Computed values

[r2SCAN+D4] TeSe (P2), neutral Se vacancy (next to 1 Se and 1 Te), 24-atom cell, Se-rich (remark: doubtful: it includes the strain energy of another functional's geometry): defect formation energy = 1.09 eV
[MACE-MPA-0 (machine-learned potential)] NiPdSi2(100) surface (No. 4), 13.5 Å thick: surface energy = 1.06 J/m2
[GGA-PBE] CaB6(110) surface (No. 221), 5.9 Å thick: calculated band gap = 0.00 eV; vs measured: bulk CaB6 (cubic hexaboride, Pm-3m): band gap 1.15 eV (single crystal, ARPES combined with RIXS and x-ray absorption)
[PET-OMat-S (machine-learned potential)] InGaAlAs3 (No. 6): shear modulus (Hill average) = 32.86 GPa, Young's modulus (Hill average) = 82.71 GPa, highest zone-centre vibration of the computed cell = 341.9 cm⁻¹, energy of mixing from In2AlAs3 and Ga2AlAs3 in the Pm structure = 8.389 meV/atom, Poisson's ratio (Hill average) = 0.259, Vickers hardness (empirical estimate) = 4.962 GPa
[PW91] MoO2, (100) film, about 9 Å thick, with Se for the outermost O: net moment = 0.32 μB/atom
[GGA-PBEsol] PdNiP (P31m): density of states within about 0.4 eV of the Fermi level = 0.543 states/eV per atom
[GGA-PBE] LiCoAs (P4/nmm), (100) surface, 7.5 Å film: density of states within about 0.2 eV of the Fermi level = 0.581 states/eV per atom
[revPBE] ordered In0.4Al0.6As (No. 8), neutral As vacancy defect (site 4 of 5), 30-atom host supercell, chemical potentials taken from the elemental phases (remark: doubtful: it includes the strain energy of another functional's geometry): defect formation energy = 1.47 eV
[GGA-PBEsol] Fe3Co2Ni(100) surface (No. 65), 3.8 Å thick: surface energy = 2.56 J/m2
[GGA-PBEsol] WMoN (Imma), (110) surface, 4.5 Å film: mean distance to the nearest neighbour = 1.978 Å, distance between the film's outermost nuclei = 3.224 Å, shortest distance between two atoms = 1.926 Å
[optB88-vdW] SbBr3 (No. 12), two-dimensional (2D) nanosheet, thickness of 2 layers: electron affinity = 4.42 eV
[SevenNet-0 (machine-learned potential)] GaAlAsP (No. 24): volume = 22.2 Å³/atom
[GGA-PBE] CaMg2Sb2(0001) surface (No. 164), 15.2 Å thick: mean distance to the nearest neighbour = 2.911 Å, distance between the film's outermost nuclei = 12.69 Å, shortest distance between two atoms = 2.773 Å
[GGA-PBEsol] SD-Li2PNO2, substitutional Si on the P site, 1 in every 6 substituted: lattice constant a = 9.056 Å, lattice constant b = 5.408 Å, lattice constant c = 4.750 Å, mean distance from the doped site to its 4 nearest neighbours = 1.678 Å, change in volume per atom = 1.462 %
[GGA-PBEsol] ordered Cd0.2Mg0.8O (No. 119), substitutional N on the O site (site 3 of 3), 20% N doping: net spin moment of the cell = 1 μB, largest spin moment on one atom = 0.655 μB
[PBE+D3] BAlP2 (No. 160): calculated band gap = 0.45 eV
[r²SCAN] ordered Si0.75Ge0.25O2 (No. 12): calculated band gap = 4.78 eV
[LDA] WC-type NbN(11-20) surface (No. 187), 11.8 Å thick: work function = 3.92 eV; vs measured: NbN (phase not stated): work function 3.92 eV
[rigid-ion Morse (force field)] hexagonal Gd2O3 (P-3m1), (0001) surface, 5.8 Å film: surface energy = 0.55 J/m2
[GGA-PBE] B2 CoFe (Pm-3m), Pd substituting for Co, 12.5% Pd: lattice constant a = 2.870 Å, mean distance from the doped site to its 8 nearest neighbours = 2.547 Å, change in volume per atom = 3.006 %
[GGA-PBEsol] TiSi (Cmmm): lattice constant a = 3.608 Å, lattice constant b = 4.137 Å, lattice constant c = 3.787 Å, density = 4.463 g/cm³, mean distance to the nearest neighbour = 2.615 Å, shortest distance between two atoms = 2.615 Å; vs measured: TiSi (FeB type, Pnma): density 4.34 g/cm³
[GGA-PBEsol] VO2, (100) film, about 9 Å thick, with Se for the outermost O: mean distance to the nearest neighbour = 1.925 Å, height between the outermost atoms = 10.21 Å, distance from a replaced site to the nearest atom of the rest of the film = 2.417 Å
[r²SCAN] MoSe2, two-dimensional (2D) nanosheet: electron affinity = 3.82 eV
[GGA-PBE] BN (P-6m2), sheet, 1 layer: calculated smallest direct gap = 4.590 eV; vs measured: BN (hexagonal (layered), P63/mmc): smallest direct gap 6.42 eV (film, 300 K, photocurrent excitation spectroscopy)
[rigid-ion Morse (force field)] α-cristobalite SiO2 (P41212): bulk modulus = 17 GPa; vs measured: bulk modulus 16.4 GPa (Hill average of Brillouin-scattering elastic constants)
[r²SCAN] ordered Sn0.2Ge0.1Si0.7 (No. 8): lattice constant a = 6.962 Å, lattice constant b = 4.019 Å, lattice constant c = 16.63 Å
[HSE] KCdCl3(010) surface (No. 62), 8.1 Å thick: calculated band gap = 5.07 eV
[r²SCAN] LiPd2Sb(110) surface (No. 225), 11.3 Å thick: work function = 4.27 eV
[GGA-PBEsol] Se (No. 152), neutral vacancy, (0001) biaxial strain ε = -1%, 27-atom cell, relative to the pure elements (remark: doubtful): defect formation energy = 1.22 eV
[LDA] In2GaAs3(100) surface (No. 119), 8.4 Å thick: ionization energy = 4.93 eV
[GGA-PBE] Nb4CoSi (No. 124): density = 7.919 g/cm³, mean distance to the nearest neighbour = 2.565 Å, lattice constant a = 6.193 Å, lattice constant c = 5.015 Å, mean distance from Co to its 10 nearest neighbours = 2.577 Å
[LDA] ordered Sn0.5Ge0.5(10-10) surface (No. 186), film thickness: 11.1 Å, termination: H: calculated band gap = 0.49 eV